Calculations on MgCdSe2 (space group I-42d) with GGA-PBEsol yield a calculated Eg (direct) of 1.488 eV. When CuBr (F-43m) is measured, the band gap is 3.07 eV (1.6 K). With PBE+D3, we obtain for γ-CuBr (space group F-43m) a calculated Eg (direct) of 0.958 eV. With GFN1-xTB (tight binding), we obtain for WMo3S3Se5 (space group P3m1) (-3.6% biaxial strain in the (0001) plane) (remark: doubtful: it relaxed to a cell whose proportions differ from the given one's by over 8%) a calculated Eg (direct) of 1.084 eV. Experimentally, BaZrO3 (Pm-3m) has a smallest direct gap of 5.3 eV (cubic perovskite, Gamma-Gamma). With GW (G0W0 from PBE), we obtain for cubic BaZrO3 (space group Pm-3m, cubic) a calculated Eg (direct) of 4.928 eV. As measured, ZnS (cubic, F-43m) at ambient pressure has a band gap of 3.68 eV (298 K). Calculations on zincblende ZnS (space group F-43m, cubic) (pressure: 1.5 GPa) with HSE06@PBE yield a calculated Eg (direct) of 3.242 eV. With GGA-PBEsol, we obtain for ordered Hf0.5Ti0.5O2 (space group C2/m, monoclinic) (uniaxial strain ε = +3% along [010]) a calculated Eg (direct) of 2.890 eV. With PBE0@PBE, we obtain for HfWO5 (space group Pmn2_1, orthorhombic) (pressure: 5 GPa) a calculated Eg (direct) of 3.166 eV. Calculations on LuAgZnP2 (space group P3m1, trigonal) (uniaxial strain ε = -1% along [0001]) with rSCAN yield a calculated Eg (direct) of 1.191 eV. With r²SCAN+rVV10, we obtain for CdSnO2 (space group P4mm, tetragonal) (pressure: 4.5 GPa) a calculated Eg (direct) of 1.346 eV. In the lab, unstrained RbCl (NaCl type, Fm-3m) shows a band gap of 8.2 eV. With GW (G0W0 from LDA), we obtain for RbCl (space group Pm-3m) (+3.6% uniaxial strain along [110], other dimensions held) a calculated Eg (direct) of 7.673 eV. Calculations on ordered Sn0.5Si0.5O2 (space group F-43m, cubic) with GW (G0W0 from PBEsol) yield a calculated Eg (direct) of 5.904 eV. Experimentally, Si3N4 (γ, spinel, Fd-3m) has a band gap of 5.05 eV (direct). Calculations on beta-Si3N4 (initial structure: P63) with vdW-DF-C09 yield a calculated Eg (direct) of 4.282 eV.